Q: What does GGA-PBEsol give for HgZnSSe (space group R3m) (+1% biaxial strain in the (0001) plane)?
A: The unit-cell parameter a is 4.087 Å, the cell parameter along the c axis is 79.79 Å, the volumetric mass density is 6.508 g/cm^3, the avg. NN distance rNN is 2.440 Å, the d_min(Zn–first shell) is 2.310 Å and the distance from Zn to its farthest first-shell neighbor is 2.477 Å.

Q: What does GGA-PBEsol give for orthorhombic SnSi5Ge6 (space group No. 25) (-0.75% [010] uniaxial strain)?
A: The unit-cell parameter a is 3.990 Å, the unit-cell edge length b is 11.91 Å, the cell parameter along the c axis is 5.648 Å, the volumetric mass density is 4.300 g/cm^3, the avg. NN distance rNN is 2.415 Å and the d_min(Ge–first shell) is 2.387 Å.

In experiments on LiMnPO4 (Pnma), a = 10.456 Å (olivine, powder XRD, on the paper's own axes) and the density is 3.5 g/cm³ (lithiophilite).
Q: What does GGA-PBEsol give for olivine LiMnPO4 (remark: not the ground state)?
A: The unit-cell parameter a is 10.39 Å, the unit-cell edge length b is 6.078 Å, the cell parameter along the c axis is 4.719 Å, the volumetric mass density is 3.497 g/cm^3 and the avg. NN distance rNN is 1.708 Å.

Q: What does GGA-PBE give for trigonal Na3TaNb2O9 (space group No. 164) (at 10 gigapascals)?
A: The unit-cell parameter a is 5.533 Å, the cell parameter along the c axis is 6.777 Å, the volumetric mass density is 5.358 g/cm^3, the avg. NN distance rNN is 2.116 Å, the d_min(Na–first shell) is 2.759 Å and the distance from Na to its farthest first-shell neighbor is 2.776 Å.

Q: What does GGA-PBEsol give for a sheet of VTe2?
A: The unit-cell parameter a is 3.501 Å, the avg. NN distance rNN is 2.667 Å and the thickness t measured between outermost atomic centres is 3.481 Å.

When unstrained YCo3 (R-3m) is measured, a = 5.02, c = 24.4 Å (diffraction).
Q: What does GGA-PBEsol give for rhombohedral YCo3 (space group No. 166) (biaxial ε∥ = -0.8%, (0001) plane)?
A: The unit-cell parameter a is 4.847 Å, the cell parameter along the c axis is 24.16 Å, the volumetric mass density is 8.075 g/cm^3, the avg. NN distance rNN is 2.502 Å, the d_min(Y–first shell) is 2.799 Å and the distance from Y to its farthest first-shell neighbor is 3.373 Å.

Task: estimate the GGA-PBEsol result for orthorhombic BaSr2Ti3O9 (space group No. 65).
Answer: unit-cell parameter a 5.558 Å, unit-cell edge length b 16.65 Å, cell parameter along the c axis 3.926 Å, volumetric mass density 5.486 g/cm^3, avg. NN distance rNN 2.116 Å and d_min(Ba–first shell) 2.779 Å

Q: What does GGA-PBE give for tetragonal Cu2NiO3 (space group No. 131) (+1.2% [110] uniaxial strain)?
A: The unit-cell parameter a is 2.911 Å, the cell parameter along the c axis is 15.44 Å, the volumetric mass density is 5.937 g/cm^3, the avg. NN distance rNN is 1.930 Å, the d_min(Ni–first shell) is 1.902 Å and the distance from Ni to its farthest first-shell neighbor is 1.902 Å.

Task: estimate the GGA-PBE result for Al5P3As2 (space group R3m) (+1% uniaxial strain along [0001]).
Answer: unit-cell parameter a 3.948 Å, cell parameter along the c axis 48.94 Å, volumetric mass density 2.848 g/cm^3, avg. NN distance rNN 2.415 Å, d_min(As–first shell) 2.447 Å and distance from As to its farthest first-shell neighbor 2.490 Å

Task: estimate the GGA-PBE result for monoclinic ordered NbAs0.25P0.75 (space group No. 5) (biaxial ε∥ = +1.5%, (001) plane).
Answer: unit-cell parameter a 4.848 Å, unit-cell edge length b 11.67 Å, cell parameter along the c axis 4.747 Å, volumetric mass density 6.671 g/cm^3, avg. NN distance rNN 2.554 Å and d_min(Nb–first shell) 2.540 Å

Task: estimate the GGA-PBEsol result for rhombohedral Li2NbBiSe6 (space group No. 148) (at 3 gigapascals).
Answer: unit-cell parameter a 6.169 Å, cell parameter along the c axis 18.95 Å, volumetric mass density 6.296 g/cm^3, avg. NN distance rNN 2.579 Å, d_min(Nb–first shell) 2.545 Å and distance from Nb to its farthest first-shell neighbor 2.545 Å

Task: estimate the GGA-PBE result for orthorhombic ordered Ga0.5Al0.5P0.75As0.25 (space group No. 38) (+2.4% [010] uniaxial strain).
Answer: unit-cell parameter a 3.936 Å, unit-cell edge length b 8.060 Å, cell parameter along the c axis 10.99 Å, volumetric mass density 3.441 g/cm^3, avg. NN distance rNN 2.403 Å and d_min(Al–first shell) 2.393 Å

Task: estimate the GGA-PBE result for trigonal InAl2P3 (space group No. 156) (at 6 gigapascals).
Answer: unit-cell parameter a 3.902 Å, cell parameter along the c axis 9.587 Å, volumetric mass density 3.438 g/cm^3, avg. NN distance rNN 2.354 Å, d_min(Al–first shell) 2.315 Å and distance from Al to its farthest first-shell neighbor 2.366 Å

Q: What does GGA-PBEsol give for trigonal Ga2CO (space group No. 156) (-0.5% [11-20] uniaxial strain)?
A: The unit-cell parameter a is 3.302 Å, the cell parameter along the c axis is 5.232 Å, the volumetric mass density is 5.648 g/cm^3, the avg. NN distance rNN is 1.967 Å, the d_min(O–first shell) is 2.040 Å and the distance from O to its farthest first-shell neighbor is 2.113 Å.

Task: estimate the PBE+U result for rhombohedral GdCu3S3 (space group No. 148).
Answer: unit-cell parameter a 6.736 Å and cell parameter along the c axis 19.34 Å

Q: What does r²SCAN give for monoclinic ordered Ge0.25Si0.75 (space group No. 10)?
A: The unit-cell parameter a is 6.723 Å, the unit-cell edge length b is 3.890 Å, the cell parameter along the c axis is 6.725 Å, the volumetric mass density is 3.141 g/cm^3, the avg. NN distance rNN is 2.364 Å and the ∠(a, c) of the conventional cell is 109.4 °.